Crystal	Symmetry	Case	Theory	Remark	Result	experimental value
Co2Cu	P-3m1, #164	biaxially strained by -2% in the (0001) plane	GGA-PBEsol	-	total magnetic moment per atom 1.03 Bohr magnetons per atom	-
ZnTiFeO4	P4122	-	r²SCAN	-	maximum spin magnetic moment on a single atom 3.610 Bohr magnetons	-
CdZn2S2Te	Imm2	on the lattice of MgZn2S2Te	HSE06@PBE	-	calculated electronic band gap 1.35 eV	-
Ga6AlP3As4	R3m	+2% biaxial strain in the (0001) plane, other dimensions held	RPBE	-	electron effective mass 0.17 m0	-
AlInN2	Pm, #6	Pm-ordered, unlike-pair fraction 56%	GGA-PBE	doubtful: it includes the strain energy of another functional's geometry	formation energy per atom -0.27 eV per atom	-
Li2MnF5	C2/c, #15	+2% [010] uniaxial strain	GGA-PBEsol	not the ground state	longest F bond length in the first coordination shell 2.226 Å; avg. transverse strain εT -0.701 %	-
Y2InGaO6	P-6m2, #187	-	r²SCAN	-	cell volume per atom 13.3 Å^3/atom	-
Mn2NiSi	I-4m2, #119	-	PET-OMat-S (machine-learned potential)	-	cell volume per atom 11.4 Å^3/atom	-
Co2TlS2	I4/mmm	-	GGA-PBEsol	-	cell volume per atom 16.9 Å^3/atom	volume 18.13 Å³/atom (diffraction)
WMoC2	P6_3/mmc, #194	biaxially strained by -0.75% in the (0001) plane	LDA	-	calculated electronic band gap 0.00 eV	unstrained WMoC2 (hexagonal, P-6m2): band gap 0 eV (a metal, no gap)
Zr4Hf3N7	C2/m, #12	biaxially strained by +3% in the (001) plane	WC	-	N(E) within ~0.4 eV of EF 0.307 states/eV per atom	-
TiSi	Cmmm	+2% uniaxial strain along [010]	GGA-PBEsol	without LO-TO splitting	ω_max(Γ) 365 1/cm	-
TiNbCo4	F-43m, #216	-	revPBE	-	N(E) within ~0.2 eV of EF 1.472 states/eV per atom; spin polarisation in the vicinity of the Fermi level -16.70 %; maximum spin magnetic moment on a single atom 0.467 Bohr magnetons	-
Mg3ZnO4	Imm2, #44	uniaxial [100] strain of +2%, laterally clamped	HSE06@PBE	-	calculated electronic band gap 3.99 eV	-
trirutile-type magnesium tantalate	-	at a pressure of 12 GPa	GGA-PBEsol	-	cell volume per atom 10.8 Å^3/atom	MgTa2O6 (P42/mnm) at ambient pressure: volume 11.38 Å³/atom (diffraction)
Mn6InZnN2	P4/mmm	-	LDA	-	calculated electronic band gap 0.00 eV	-
ZnSnO2	P4mm, #99	-	GW (G0W0 from PBE)	-	calculated electronic band gap 2.18 eV	-
Mg2Pt2TlHgSi2	P3m1	+2.4% biaxial strain in the (0001) plane	GGA-PBE	-	cell volume per atom 21.3 Å^3/atom	-
W2IrNi	Pmmm, #47	-	PET-OMat-S (machine-learned potential)	without LO-TO splitting	ω_max(Γ) 234 1/cm	-
Gd2Fe14Zn3C2	C2/m, #12	-	PBE+U	-	maximum spin magnetic moment on a single atom 7.020 Bohr magnetons	-
C5Si7	P3m1, #156	-	SevenNet-l3i5 (machine-learned potential)	without LO-TO splitting	ω_max(Γ) 897 1/cm	-
MgTiCo6C2	P4/mmm	-	GGA-PBEsol	-	C44 87.74 GPa	-
CoSi2 (cobalt disilicide)	I4/mmm, #139	-	SevenNet-l3i5 (machine-learned potential)	doubtful: it relaxed to a cell whose proportions differ from the given one's by over 8%	energy relative to the fluorite phase 229.1 meV/atom	-
CdZnSSe	Pmc2_1, #26	-	GGA-PBEsol	-	cell volume per atom 23.4 Å^3/atom	-